1. niobium ruthenium phosphide (NbRu2P12) (C2/c): r2SCAN absolute value of eQV_zz/h at the ruthenium nucleus 68.8 MHz, highest nuclear quadrupole resonance frequency of ruthenium 19.2 MHz
2. beta-NaLiSO4: r2SCAN average volume per atom 12 Å³ per atom [expt.: volume 11.83 Å³/atom (296 K, diffraction)]